formula  space group  case  method  remark  net moment [μB/atom]  lab value
BaSrNiWO$_6$  F$\bar{4}$3m  +1.6% uniaxial strain along [001], other dimensions held  PBEsol  -  0.20  -
Ni2PBr  P3m1  -  PBEsol  -  0.15  -
VTaO4  Cmc21  at 10 GPa  WC  -  0.33  -
RhCu$_2$  I4/mmm  -  LDA  doubtful  0.00  -
V$_2$AlO$_4$  I4$_1$/amd  -0.5% biaxial strain in the (001) plane  PBE  -  0.00  -
Cu$_2$CoSnTe$_4$  C2  -  LDA  -  0.00  -
TiNb$_3$Co$_4$  P4/mmm  +2% biaxial strain in the (001) plane  PW91  -  0.71  -
GdSb  I4/mmm  -  PBE  -  0.00  -
Ni  P6/mmm  -  r2SCAN  -  0.70  Ni (fcc, Fm-3m): saturation moment per atom 0.606 μB (0 K)
ZnNi$_2$O$_4$  Imma  on the lattice of ZnV2O4  PBEsol  -  0.00  -
L12 Pt$_3$Mn  -  -  LDA  -  1.03  saturation moment per atom 1.03 μB (Cu3Au type, 77 K)
MnNi$_3$Ge$_2$  Pnma  -  PBE  -  0.00  -
CrMoCN  R3m  -  RPBE  -  0.32  -
CdMnZnS3  Imm2  +0.75% biaxial strain in the (001) plane  PBEsol  -  0.00  -
BiRuO3  R3m  -  rSCAN  -  0.20  -
Sc3TiO6  P-62m  -  WC  -  0.05  -
VMoSe$_3$S  P3m1  on the lattice of WMoSe3S  r2SCAN+rVV10  -  0.16  -
MnFePtCo$_5$  Pmmm  -3.6% uniaxial strain along [001]  PBEsol  doubtful  1.40  -
TiCrO2Br2  Pmm2  on the lattice of TiCrO2Cl2  rVV10  -  0.67  -
L12 Pd$_3$Fe  -  -  LAK  -  1.08  saturation moment per atom 1.147 μB (experimental moment per unit cell)
Fe$_3$GaC  Pm$\bar{3}$m  -  r2SCAN  -  1.12  -
Sr$_2$RuTaO$_6$  P4/mmm  -0.8% biaxial strain in the (001) plane  SCAN  -  0.11  -
La$_2$FeAlO$_6$  P4/mmm  at 12 GPa  RPBE  -  0.24  -
CaMnSO$_2$  P4/mmm  at 6 GPa  PBE  -  0.00  -